DFT results

LAK predicts that IrCu2Al3 (space group Fmm2) (fixed CoCu2Al3 cell) has a mean density of states in a window of roughly ±0.2 eV centred on E_F of 0.320 states/eV per atom.
DFT (PBE) predicts that MgZn2S3 (space group P3m1) has a mass per unit volume of 3.285 g cm⁻³, an average nearest-neighbor distance of 2.375 Å, a unit-cell edge length a of 3.909 Å, a cell parameter along the c axis of 19.19 Å and an average distance from the S site to its 4 nearest neighbors of 2.396 Å.
DFT (PBE) gives HfZrN (space group Cmmm) a mean density of states in a window of roughly ±0.2 eV centred on E_F of 0.458 states/eV per atom.
When GaN (P63mc) is measured, the volume is 11.52 Å³/atom (diffraction). DFT (LDA) gives rock-salt gallium(III) nitride an atomic volume of 9 Å^3/atom.
RPBE gives InGaAlP3 (space group Cm) (remark: doubtful: it includes the strain energy of another functional's geometry) a ΔE_f of -0.4 eV per atom.
DFT (PBEsol) predicts that InGaAlSb3 (space group P3m1) has an atomic volume of 31 Å^3/atom.
DFT (PBE) gives distrontium rhodate (space group I4/mmm) an atomic volume of 14 Å^3/atom.
revTPSS predicts that a sheet of W3MoS7Te (under an in-plane biaxial strain of -1.2%) (remark: doubtful) has an ionization potential of 5.3 eV.
DFT (PBEsol) gives SnGe (space group F-43m) a bulk elastic modulus of 53 GPa.
PET-OMat-S (machine-learned potential) gives Zr2AgCuSi4 (space group P-4m2) (remark: without LO-TO splitting) a highest phonon wavenumber at q = 0 (without LO–TO splitting) of 338 cm⁻¹.
DFT (PBE) gives RhCu (space group Cm) a mass per unit volume of 10.45 g cm⁻³, an average nearest-neighbor distance of 2.622 Å, a unit-cell edge length a of 8.633 Å, a unit-cell edge length b of 5.328 Å, a cell parameter along the c axis of 6.243 Å and a β (conventional cell) of 132.5 deg.
DFT (PBEsol) predicts that Li4H4SeSO10 (space group P1) has a maximum first-shell bond length around lithium of 1.990 Å.